DFT results

When Hf substituting for Zr (site 3 of 7) in Zr7TaC4N4 in Pm (1 in 21) is calculated with optPBE-vdW, the near-Fermi-level density of states (DOS, window half-width ≈ 0.4 eV) is 0.316 states/eV per atom.
We ran OFR2 on gold incorporated on the nickel sublattice in Ge2 Ni4 Si2 Ti3 in C2/m, #12 (1/12 substitution) (remark: doubtful: it includes the strain energy of another functional's geometry) and found that its ΔE$_{sub}$ is 1.7 eV.
We ran r2SCAN on Si substituting for Ga (site 2 of 3) in La2CuGa4Al3 in C222 (1 in 12) and found that its near-Fermi-level density of states (DOS, window half-width ≈ 0.4 eV) is 0.291 states/eV per atom.
As measured, GeO2 (P42/mnm) has a = 4.396 Å (298 K, X-ray powder diffraction) and a density of 6.2777 g/cm³ (rutile, 298 K, X-ray density). We ran r2SCAN on tetragonal GeO$_2$ and found that its unit-cell edge length a is 4.414 Å, its c-axis length is 2.878 Å, its crystallographic density D$_x$ is 6.197 g/cm³, its mean nearest-neighbour distance is 1.881 Å and its shortest interatomic distance is 1.881 Å.